formula; space group; system; theory; remark; result; observed
Fe3Al; Fm-3m; at 5 GPa; WC; -; calculated bandgap energy 0.00 eV; Fe3Al (Fm-3m) at ambient pressure: band gap 0 eV (metallic, no gap)
2H-SnS2; P-3m1; -; PBE+D3(BJ); -; "lowest q = 0 optical phonon frequency ν_opt (minus sign if imaginary) 200.6 cm^-1; mean electronic dielectric constant ε∞ 8.438"; electronic permittivity 5.7 (along c, infrared reflectivity)
Na2O; Pn-3m; with the lattice vectors of Ag2O; PBEsol; -; lowest q = 0 optical phonon frequency ν_opt (minus sign if imaginary) -152.2 cm^-1; -
HfZr2N3; P-3m1; -; PBEsol; -; heat of formation -1.94 eV/atom; -
CdZnTe2; R3m; (0001) biaxial strain, ε = -2.4%; PBE; -; (0001) out-of-plane strain 1.642 %; -
TiSi; Cmmm; -; r2SCAN; without LO-TO splitting; highest Γ-point phonon frequency 367 cm^-1; -
demicheleite-(Br) (BiSBr); Pnma; -; PBE+D3(BJ); -; longest center-to-vertex distance in the Bi coordination polyhedron 3.044 Å; -
BiTaC2; P3m1; -; PBE; -; mean density of states in a window of roughly ±0.2 eV centred on EF 0.358 states/eV per atom; -
HfMn2; P63/mmc; -; LAK; -; mean density of states in a window of roughly ±0.4 eV centred on EF 1.119 states/eV per atom; -
L12 Pt3Ag; Pm-3m; -; WC+SOC; -; Fermi-surface average of vF 3.756 10⁵ m/s; -
roquesite (CuInS2); -; -; PBE; -; volume per atom 22.0 A^3/atom; volume 21.20 Å³/atom (diffraction)
Mg3Zn2O5; I4/mmm; -; PBEsol; -; calculated bandgap energy 2.17 eV; -
TiMo3Ge8; Pm; -; PBEsol; -; "minimum distance from Mo to its nearest neighbors 2.550 Å; longest center-to-vertex distance in the Mo coordination polyhedron 2.878 Å"; -
CdHgBr2I2; P-4m2; -; PBE+D3(BJ); -; "elastic modulus C33 14.82 GPa; elastic modulus C44 5.44 GPa"; -
tetragonal BaTiO3; -; +2.4% equibiaxial strain in (110), other strain components zero; PBE; doubtful; average electron effective mass 0.71 m0; BaTiO3 (P4mm): electron mass 6.5 m_e (n-type)
NbPtSe4; P2/m; at 4 GPa; PBE+D3(BJ); -; "length of lattice vector a 5.428 Å; length of lattice vector b 3.576 Å; cell length c 6.130 Å; D_calc 8.429 g/cm3; mean nearest-neighbour (NN) spacing 2.539 Å; minimum distance from Nb to its nearest neighbors 2.544 Å"; -
Bi5SbSeTe8; -; two-dimensional (2D) nanosheet; r2SCAN; -; E_vac − E_VBM 5.43 eV; -
CdZn5O6; P3m1; -; LDA; doubtful: it includes the strain energy of another functional's geometry; heat of formation -1.69 eV/atom; -
CaZrO2S; P4/mmm; -; PBEsol; -; average electron effective mass 0.42 m0; -
C15 HfMo2; -; uniaxial strain ε = -0.5% along [110]; PBEsol; -; volume per atom 17.5 A^3/atom; unstrained HfMo2 (Fd-3m): volume 18.13 Å³/atom (diffraction)
Pt2MnGa; Fm-3m; on the lattice of Co2MnGa; r2SCAN; -; "mean density of states in a window of roughly ±0.2 eV centred on EF 0.424 states/eV per atom; Fermi-surface average of vF 6.483 10⁵ m/s; spin polarization around the Fermi energy -24.92 %; elastic modulus C11 432.9 GPa; elastic modulus C12 649.2 GPa; elastic modulus C44 236.5 GPa"; -
Ca3PbF8; Pm-3m; -; PBE; -; "length of lattice vector a 5.644 Å; D_calc 4.428 g/cm3; mean nearest-neighbour (NN) spacing 2.426 Å"; -
FeCo3Ni; R3m; -; r²SCAN+rVV10; -; magnetic moment per atom 1.80 Bohr magnetons per atom; -
GeSb2Se4; R3m; -; LDA; doubtful: it includes the strain energy of another functional's geometry; heat of formation -0.19 eV/atom; -